Q: What does PBE give for Cs2AuLuI6 (P4/mmm)?
A: The volume is 47.0 Å³ per atom.

Q: What does r²SCAN give for TiZr3O8 (No. 121) (+1.5% (001) biaxial strain)?
A: The volume is 11.3 Å³ per atom.

Task: estimate the MACE-MPA-0 (machine-learned potential) result for Ni2CrB3 (No. 38).
Answer: volume 8.1 Å³ per atom

Task: estimate the LDA result for ThCr2Si2-type Co2LaP2 (remark: doubtful).
Answer: volume 15.1 Å³ per atom

Q: What does PBE give for ZrVCSn (No. 25)?
A: The volume is 19.0 Å³ per atom.

Q: What does PET-MAD-S 1.6 (machine-learned potential) give for B1 KF (under 8 GPa pressure)?
A: The volume is 16.1 Å³ per atom.
As measured, KF (Fm-3m) at ambient pressure has a volume of 19.11 Å³/atom (diffraction).

Task: estimate the r²SCAN result for ZnPbK2As2 (No. 187).
Answer: volume 31.5 Å³ per atom

Q: What does PBEsol give for Zn5MgO6 (No. 156) (+3% [1-100] uniaxial strain)?
A: The volume is 11.9 Å³ per atom.